First-principles data

At the PBE+D3(BJ) level, ordered GaSe₀.₂₅S₀.₇₅ in P3̄m1 (P-3m1 order with 17% unlike pairs) shows a hole mass (harmonic mean over directions) of 0.360 m_e and an energy relative to the P3m1 order of 0.102 meV/atom.

At the PBEsol level, CuGaCl₄ in Cmmm (at 4 GPa) (remark: doubtful) shows a hole mass (harmonic mean over directions) of 1.895 m_e.

According to PBE, Pt₂PdNiSi₄ in Pm has a volume of 15 Å³/atom.

At the PBE level, NiAs-type NiSb (+0.75% biaxial strain in the (0001) plane) shows a calculated band gap of 0.0 eV.

At the vdW-DF2 level, ordered AgBiS₁.₅Te₁.₅ in Cm shows a density of states within about 0.2 eV of the Fermi level of 0.393 states/eV per atom.

At the GFN1-xTB (tight binding) level, AlB5N6 in Cm (+1.6% biaxial strain in the (001) plane) shows a mean electron mass of 1.71 m_e.

At the PBE level, ordered Sc₀.₅Ga₀.₂₅Al₀.₂₅N in P3m1 shows a calculated band gap of 2.7 eV.

At the PBEsol level, VNbCN in P3m1 shows a volume of 10 Å³/atom.

According to PET-MAD-S 1.6 (machine-learned potential), K₆ZnSe₄ in P6₃mc (at 1 GPa) has a volume of 31 Å³/atom.

According to r2SCAN, ordered HgS₀.₂₅Se₀.₂₅Te₀.₅ in P3m1 (+0.8% uniaxial strain along [0001]) has a mean transverse strain of -0.242 %.

At the HSE06 level, Zr₁₁VO₂₄ in Pmm2 shows a largest spin moment on one atom of 0.780 μB.

At the PBE level, Hf₂TiC₃ in P3̄m1 shows a volume of 12 Å³/atom.

According to r2SCAN, rock-salt InSb in Fm3̄m has an energy of formation of 0.0 eV/atom. In experiments on InSb (cubic, F-43m), the formation enthalpy is -30.5 kJ/mol (298 K).

According to r2SCAN, CdFe2O4 in I41/amd has a largest spin moment on one atom of 4.110 μB.

According to AM05, PbZnS2 in R-3m (remark: doubtful: the gap is so narrow that the bands may be crossed or inverted) has a calculated smallest direct gap of 0.911 eV.

At the SCAN level, PdCoSn2 in Pnnm shows a density of states within about 0.2 eV of the Fermi level of 0.498 states/eV per atom.

At the PBE+D3(BJ) level, Ta₃SnS₈ in Imm2 shows a density of states within about 0.4 eV of the Fermi level of 0.498 states/eV per atom.

At the PBE level, ordered Hf₀.₄Zr₀.₆O₂ in R3̄m (-3% uniaxial strain along [0001]) shows a mean electron mass of 0.91 m_e.

According to MACE-MPA-0 (machine-learned potential), CdAlS2Cl in P2/m has a shear modulus (Hill average) of 20.00 GPa, a Young's modulus (Hill average) of 51.44 GPa, a Poisson's ratio (Hill average) of 0.286, a longitudinal speed of sound in a polycrystal of 4.485 km/s, a transverse speed of sound in a polycrystal of 2.455 km/s and an elastic Debye temperature of 282.9 K.

According to r2SCAN, YScGaN₃ in Imm2 (on the lattice of YScAlN3) has a mean distance to the nearest neighbour of 2.174 Å and a mean distance from the Ga site to its 6 nearest neighbours of 2.221 Å.

At the LDA level, Ru in Im-3m shows a density of states at the Fermi level of 1.876 states/eV per atom.

According to PET-OMat-S (machine-learned potential), Ti₂V₂Si₃Ni in Pm has a volume of 14 Å³/atom.

According to MS2, ScTaO4 in C2/c (remark: doubtful: it includes the strain energy of another functional's geometry) has an energy relative to the P-4m2 structure of -105.5 meV/atom.

According to PBEsol, In2ScAlN4 in R3m (-1% biaxial strain in the (0001) plane) has a strain normal to the (0001) plane of 0.489 %.

At the PBEsol level, Sn₃HfO₈ in Pmmm shows a density of 7.477 g/cm³, a mean distance to the nearest neighbour of 2.072 Å, a lattice constant a of 3.205 Å, a lattice constant b of 6.763 Å, a lattice constant c of 6.791 Å and a mean distance from the Hf site to its 6 nearest neighbours of 2.071 Å.

At the PW91 level, TiIr2NiSi4 in Pm shows a density of states within about 0.2 eV of the Fermi level of 0.561 states/eV per atom.

At the GW (G0W0@LDA) level, cubic CsCdCl3 in Pm-3m shows a calculated smallest direct gap of 4.111 eV. In the lab, CsCdCl3 (P63/mmc) shows an optical gap of 4.75 eV (optical absorption).

At the PBEsol level, alpha-quartz SiO₂ shows a volume of 13 Å³/atom. In experiments on SiO2 (P3221), the volume is 12.55 Å³/atom (diffraction).

According to LDA, ordered Ge₀.₅Sn₀.₅S₀.₅Se₀.₅ in R3m (+2% biaxial strain in the (0001) plane, other dimensions held) has a calculated band gap of 0.2 eV.

At the PBEsol level, Rb₂SnBrClI₄ in I4mm (on the lattice of Cs2SnBrClI4) (remark: doubtful: the gap is so narrow that the bands may be inverted) shows a mean electron mass of 0.25 m_e.

According to HSE06@PBE, a two-dimensional crystal of InS has an electron affinity of 4.4 eV.

According to PBEsol, Ni₄AuCuSn₂ in Amm2 has a volume of 14 Å³/atom.